First-principles data

[QSGW with the vertex] alpha-CsCl (Pm-3m), on the r2SCAN+rVV10 structure: theoretical direct gap Eg^dir = 8.56 eV [experiment: band gap 8.3 eV]
[r²SCAN+D3] zinc blende GaSb (F-43m, no. 216): elastic modulus C33 = 89.0 GPa, elastic modulus C44 = 44.8 GPa, elastic modulus C66 = 44.8 GPa [experiment: C44 43.22 GPa (single crystal, 300 K)]
[vdW-DF3-opt2] cubic SrGeO₃: cell parameter a = 3.820 Å
[vdW-DF2] AuCu3-type Al₃U: cell parameter a = 4.379 Å [experiment: a = 4.287 Å (cubic)]
[DFT-PBEsol] tolbachite (CuCl₂): cell parameter a = 6.932 Å, lattice constant b = 3.258 Å, c-axis lattice parameter = 6.997 Å, β = 122.20 deg [experiment: a = 6.904, b = 3.3, c = 6.824 Å (298 K, powder X-ray diffraction, on the paper's own axes)]
[r²SCAN0] MoNa₃O₄Cl (P4/nmm, no. 129): theoretical Eg = 7.2 eV
[DFT-HSE06] Zr5Ge3 (P63/mcm): formation energy per atom = -0.9 eV per atom
[revPBE+D3] phenacite-type Zn₂GeO₄: formation energy per atom = -1.5 eV per atom
[HSE06, corrected for spin-orbit coupling] La4FeSb2Se10 (Pbcm): theoretical Eg = 1.8 eV
[OFR2] α-CuN₃: volume per atom = 11 Å^3/atom
[HSEsol] CeB₆ (Pm-3m, no. 221): cell parameter a = 4.108 Å [experiment: a = 4.141 Å (cubic hexaboride)]
[revTPSS] Cs2TlAgBr6 (Fm-3m): cell parameter a = 11.158 Å [experiment: a = 11.08 Å]